{"formula": "GeSc2Te4", "sg": "R-3m", "xc": "r2SCAN+rVV10", "cell volume per atom [Å3/atom]": 31.2}
{"formula": "tetragonal CrW2NbN2", "sg": "P4mm", "xc": "MACE-MPA-0 (machine-learned potential)", "cell volume per atom [Å3/atom]": 11.6}
{"formula": "tetragonal AlNaSi", "sg": "P4/nmm", "experimental value": "volume = 21.03 Å³/atom (diffraction)", "xc": "r2SCAN meta-GGA", "cell volume per atom [Å3/atom]": 20.6}
{"formula": "rhombohedral TlKI2", "sg": "R-3m", "case": "at 6 GPa", "xc": "PET-OMat-S (machine-learned potential)", "cell volume per atom [Å3/atom]": 35.1}